Calculated properties

(100)-oriented CoNiGeSi surface (space group P21), 9.2 Å thick by DFT-LDA → calculated band-gap energy 0.0 eV
Sc6Ga2CN7 (space group Cm), pair in the far arrangement by DFT (PBE) → calculated max. energy gap near EF 0.323 eV, calculated highest occupied to lowest unoccupied eigenvalue gap 0.000 eV
(010)-oriented In2AlPAs2 surface (space group Cm), 6.3 Å thick by DFT (r2SCAN) → electron affinity χ 4.6 eV
CaF2 (space group Pnma), (001) surface, 7.0 Å film by DFT-LDA → IP 8.4 eV [observed: CaF2 (Fm-3m): ionisation energy 11.96 eV (printed as work function, counted from valence band top)]
briartite (Cu2FeGeS4), niobium incorporated on the germanium sublattice (Nb(Ge)), 1 of 4 replaced by SevenNet-0 (machine-learned potential) (remark: not the ground state) → ΔE_sub -0.8 eV
ordered ZnS0.5Se0.5 (space group P3m1) by DFT (PBEsol) → ΔEf -0.7 eV per atom
(001)-oriented scandium orthoniobate surface (space group I41/a), 10.6 Å thick by DFT (PBEsol) → calculated band-gap energy 3.3 eV [observed: bulk ScNbO4 (monoclinic wolframite-type, P2/c): band gap 4.8 eV (powder, UV-vis diffuse reflectance)]
Ni2AuSn intermetallic (space group Cmcm), (001) facet, 6.4 Å thick by DFT (PBEsol) → ⟨dNN⟩ 2.582 Å, geometric slab thickness excluding atomic radii 4.638 Å, minimum nearest-neighbour distance 2.501 Å
CoZn intermetallic (space group P6/mmm), (10-10) facet, 11.3 Å thick by DFT (PBE) → ⟨dNN⟩ 2.445 Å, geometric slab thickness excluding atomic radii 9.489 Å, minimum nearest-neighbour distance 2.392 Å
low quartz (silicon(IV) oxide), (0001) facet, 9.1 Å thick by DFT (PBEsol) → electron affinity χ 4.8 eV [observed: SiO2 (amorphous): electron affinity 0.9 eV (300 K, approximate)]
NbWSe4 (space group P-3m1), Ta substituting for W, 1 in 6 by TPSS → average DOS within approximately ±0.4 eV of the Fermi level 0.502 states/eV per atom
Zr2GeSiS2 (space group P-4m2), neutral Ge vacancy, 24-atom cell by DFT (PBEsol) → mean outward NN displacement Δr around the defect -0.031 Å, largest host-atom relaxation distance 0.083 Å
ilmenite-type lithium metaniobate by PET-OMat-S (machine-learned potential) → stiffness matrix element C44 15.51 GPa, Poisson's ratio (Voigt–Reuss–Hill average) 0.326, polycrystalline P-wave velocity 5.354 km/s, polycrystalline transverse sound velocity 2.720 km/s, Debye temperature ΘD from the average sound velocity 400.6 K [observed: LiNbO3 (R3c): Poisson's ratio 0.25, transverse speed of sound 3.57 km/s, Debye temperature 503 K; LiNbO3 (trigonal, R3c): longitudinal speed of sound 6.617 km/s (single crystal, 293 K, Hill average of single-crystal constants, adiabatic, resonance)]
antifluorite Li2Te (space group Fm-3m), (311) surface, 11.8 Å film by SevenNet-0 (machine-learned potential) → surface energy 0.5 J m-2
HfZrTiGeO8 (space group I-4) by DFT (PBEsol) (remark: doubtful: it includes the strain energy of another functional's geometry) → ΔEf -3.0 eV per atom
FeCo3 intermetallic (space group Pm-3m), (111) facet, 6.0 Å thick by vdW-DF-cx (remark: doubtful: it includes the strain energy of another functional's geometry) → surface energy 2.9 J m-2